Simulation summary

formula  symmetry  case  method  V/N [Å³ per atom]  measured
hexagonal Ti4InC2Se  P-6m2  -  HSE12  13.9  -
tetragonal CaPdAl6  P4/mmm  -0.8% biaxial strain in the (001) plane  r2SCAN meta-GGA  19.2  -
trigonal Ba2PbS3  P-3m1  -  PET-OMat-S (machine-learned potential)  31.4  -
monoclinic CaGaH5  P21  +1% biaxial strain in the (001) plane  BLYP+D3(BJ)  10.2  -
RhBr3  C2/m  at 2 GPa  rVV10  24.9  -
Al2Si2O7  C2/m  -  SevenNet-l3i5 (machine-learned potential)  10.0  -
rhombohedral Na3TeO3F3  R3  -  r2SCAN meta-GGA  13.3  -
monoclinic Ba2SiGeSe6  C2  -  MACE-MPA-0+D3(BJ) (machine-learned potential)  29.2  -
trigonal Ga3Al2BAs6  P3m1  -  MS2  21.4  -
trigonal MgZn5S4Se2  P3m1  -  DFT (PBEsol)  20.7  -
tetragonal B2NP  I-42d  at 3 GPa  LAK  8.6  -
WNbSiGe  Pmm2  -  PET-OMAD-S (machine-learned potential)  15.8  -
rhombohedral Zr3S2Se4  R3  at 0.5 GPa  rVV10  24.8  -
triclinic Cu2SiSeS3  P1  -  PET-OMAD-S (machine-learned potential)  18.6  -
TaRhCoZn  I-4m2  at 5 GPa  optB86b-vdW  13.4  -
orthorhombic Sc2Zn2Sn  Cmmm  -  HSE06 hybrid DFT  19.4  -
rhombohedral Cd2Hg3Se5  R3m  -  PET-MAD-S 1.6+D3(BJ) (machine-learned potential)  28.9  -
AuSBr  P-1  -  HSE06+D3(BJ)  24.2  -
Sr6AsN  C2/m  -  r2SCAN meta-GGA  40.0  -
1T-PdSe2  P-3m1  at 10 GPa  rev-vdW-DF2  18.3  PdSe2 (Pbca) at ambient pressure: volume = 21.20 Å³/atom (diffraction)
rhombohedral Lu2C3N6  R32  +1.5% biaxial strain in the (10-10) plane  DFT (PBEsol)  15.1  unstrained Lu2C3N6 (R32): volume = 15.16 Å³/atom (293 K, diffraction)
monoclinic Mg3ZnSi2O8  Cm  -  MACE-MPA-0 (machine-learned potential)  9.1  -
tetragonal Mg3Au2In  P4/mmm  -  HSE06 hybrid DFT  19.3  -
monoclinic SnZr2S2Se4  C2  -  r2SCAN+rVV10  25.4  -
ScZrRuPt  I-4m2  -  DFT (PBEsol)  17.1  -
rhombohedral CsRbSn2O3  R-3m  at 1.5 GPa  DFT-LDA  22.3  -
orthorhombic Al3Ga2PAs4  Imm2  -  DFT-LDA  21.8  -
rhombohedral MgHgO2  R-3m  at 4 GPa  optB88-vdW  13.3  -
Cu2AsTe  P-6m2  -  SCAN  17.5  -
Ni3RhSi8  Pm-3m  -  PET-OMAD-S (machine-learned potential)  13.5  -
trigonal SnGe  P3m1  -  GFN1-xTB (tight binding)  28.6  -
wurtzite CdSe  -  -0.5% biaxial strain in the (10-10) plane  PET-OMat-S (machine-learned potential)  29.7  unstrained CdSe (P63mc): volume = 28.05 Å³/atom (diffraction)